Computed values

rVV10 run on MnGeP2 (manganese germanium phosphide) in I-42d finished: calculated band gap = 0.3 eV
LAK run on rock salt sodium bromide in Fm-3m finished: bulk modulus = 24 GPa; vs expt.: bulk modulus = 19.9 GPa (298 K)
r2SCAN0 run on CoP3 in Im-3 finished: bulk modulus = 160 GPa; vs expt.: bulk modulus = 152 GPa (skutterudite)
B3LYP run on LiN3 (lithium azide) in C2/m (remark: from a calculation that gave no moduli) finished: elastic constant C11 = 57.5 GPa, elastic constant C12 = 22.2 GPa, elastic constant C13 = 10.2 GPa, elastic constant C33 = 145 GPa, elastic constant C44 = 1.8 GPa, elastic constant C66 = 10.0 GPa
rev-vdW-DF2 run on rock-salt LiCl in Fm-3m finished: isotropic shear modulus = 23.6 GPa, isotropic Young's modulus = 57.6 GPa, isotropic Poisson's ratio = 0.220, elastic constant C11 = 61.2 GPa, elastic constant C12 = 20.9 GPa, elastic constant C13 = 20.9 GPa; vs expt.: shear modulus = 19.23 GPa (NaCl structure, polycrystal, 298 K, Voigt-Reuss-Hill average of single-crystal constants, from single-crystal elastic constants), Young's modulus = 47.97 GPa (NaCl structure, polycrystal, 298 K, Voigt-Reuss-Hill average of single-crystal constants, from single-crystal elastic constants), Poisson's ratio = 0.245 (298 K), C11 = 49.27 GPa (single crystal, 300 K), C12 = 22.6 GPa (300 K)
B3LYP run on CsErZnSe3 in Cmcm (remark: 4f levels left out) finished: calculated least direct gap = 3.43 eV; vs expt.: optical gap = 2.56 eV (for the face normal to the 10.9 Å axis, at an unstated temperature, by optical absorption, on a single crystal)
PBE+D3 run on Ta (elemental tantalum) in Im-3m finished: lattice constant a = 3.286 Å; vs expt.: a = 3.3 Å (bcc, bulk)
HSE06 run on LuNi2B2C (lutetium nickel borocarbide) in I4/mmm finished: isotropic shear modulus = 76.5 GPa, isotropic Young's modulus = 203 GPa, isotropic Poisson's ratio = 0.329, elastic constant C11 = 288 GPa, elastic constant C12 = 158 GPa, elastic constant C13 = 152 GPa; vs expt.: C11 = 293.9 GPa (77 K, ultrasonic phase method), C12 = 163.4 GPa (77 K, ultrasonic phase method)
r2SCAN+D3 run on cubic perovskite potassium trifluoromagnesate (remark: of the electrons alone, at long wavelengths) finished: refractive index = 1.43, birefringence = 0.000; vs expt.: refractive index = 1.404 (at 632.8 nm)
r2SCAN+rVV10 run on La4InSbS9 in P4_12_12 finished: cohesive energy = 5.23 eV per atom
PBEsol, at 300 K with vibrations, on the crystal relaxed again in that run on Cs2KMnF6 in Fm-3m finished: volume = 19 Å³ per atom
PBE0 run on cubic BaSnO3 in Pm-3m finished: electronic permittivity = 4.07; vs expt.: electronic permittivity = 3.39 (cubic perovskite, single crystal, melt-grown, ellipsometry)
vdW-DF3-opt2 run on CdSb (cadmium monoantimonide) in Pbca finished: elastic constant C33 = 68.3 GPa, elastic constant C44 = 12.0 GPa, elastic constant C66 = 19.3 GPa
rVV10 run on cubic gallium(III) antimonide (remark: without LO-TO splitting) finished: highest zone-center phonon = 205 cm⁻¹; vs expt.: highest zone-centre phonon = 226 cm⁻¹ (by Raman scattering, on a bulk sample)
PBE+U run on rhombohedral bismuth iron oxide in R3c finished: calculated band gap = 2.1 eV
r2SCAN+rVV10, Reuss's bound at 300 K run on NaCl-type barium monosulfide finished: bulk modulus = 45 GPa; vs expt.: bulk modulus = 55.6 GPa
optB86b-vdW run on α-silver gallate in R-3m finished: isotropic shear modulus = 46.3 GPa, isotropic Young's modulus = 126 GPa, isotropic Poisson's ratio = 0.358, elastic constant C11 = 237 GPa, elastic constant C12 = 85.4 GPa, elastic constant C13 = 75.7 GPa
PBE0 run on Ti2Ga in P63/mmc finished: lattice constant a = 4.519 Å, lattice constant c = 5.489 Å; vs expt.: a = 4.51 Å (NiAs type)
r2SCAN+U, harmonic run on inverse spinel magnesium ferrite in Imma (remark: without LO-TO splitting) finished: highest zone-center phonon = 703 cm⁻¹
r2SCAN+rVV10 run on LaPO4 (lanthanum(III) phosphate) in P2_1/c finished: isotropic shear modulus = 56.0 GPa, isotropic Young's modulus = 146 GPa, isotropic Poisson's ratio = 0.301, elastic constant C11 = 262 GPa, elastic constant C12 = 75.8 GPa, elastic constant C13 = 72.4 GPa; vs expt.: shear modulus = 58 GPa (polycrystal), Young's modulus = 133 GPa (polycrystal), Poisson's ratio = 0.28 (monazite)
optB86b-vdW run on delta3-molybdenum mononitride finished: formation energy = -0.6 eV per atom; vs expt.: MoN (phase not stated): formation enthalpy = -70 kJ/mol
PBE0 run on scheelite-type potassium metaperiodate finished: volume = 18 Å³ per atom; vs expt.: volume = 17.49 Å³/atom (diffraction)
revPBE run on rock salt europium sulphide (remark: the same as without the splitting, since it is a metal in revPBE) finished: highest phonon at Γ with LO-TO splitting = 180 cm⁻¹; vs expt.: zone-centre LO phonon = 266 cm⁻¹ (300 K)
G0W0 from r2SCAN, plus r2SCAN's shift by spin-orbit coupling run on chalcopyrite zinc tin diarsenide in I-42d, cell and ions relaxed in r2SCAN+rVV10 finished: calculated least direct gap = 0.58 eV; vs expt.: band gap = 0.73 eV (chalcopyrite, at Γ)
r2SCAN0 run on FeSb2O4 in P4_2/mbc finished: spin moment of Fe = 3.50 μB; vs expt.: ordered moment = 3.8 μB (for Fe, roughly, at 4.2 K, by neutron diffraction, on a powder)
r2SCAN+U run on YBCO (Ba2YCu3O7) finished: formation energy = -2.1 eV per atom; vs expt.: formation enthalpy = -2660 kJ/mol (solution calorimetry)
LDA run on kesterite copper zinc tin sulphide finished: lattice constant a = 5.317 Å, lattice constant c = 10.643 Å; vs expt.: a = 5.411, c = 10.831 Å (powder, XRD)
rVV10 run on CuSe3Br in Pmna finished: volume = 26 Å³ per atom; vs expt.: volume = 24.80 Å³/atom (diffraction)
B3LYP run on Na2ZnGe2Se6 in I4/mcm finished: volume = 29 Å³ per atom; vs expt.: volume = 25.62 Å³/atom (293 K, diffraction)
r²SCAN run on Co3O4 (cobaltosic oxide) in Fd-3m (remark: without LO-TO splitting) finished: highest zone-center phonon = 687 cm⁻¹; vs expt.: highest zone-centre phonon = 691 cm⁻¹ (spinel, 312 K, A1g, Raman-active modes only)
rev-vdW-DF2 run on CdI2-type VCl2 in P-3m1 finished: formation energy = -1.3 eV per atom; vs expt.: formation enthalpy = -452 kJ/mol (298 K)
HSE06, corrected for spin-orbit coupling run on cubic rubidium hexabromostannate(IV) finished: formation energy = -1.3 eV per atom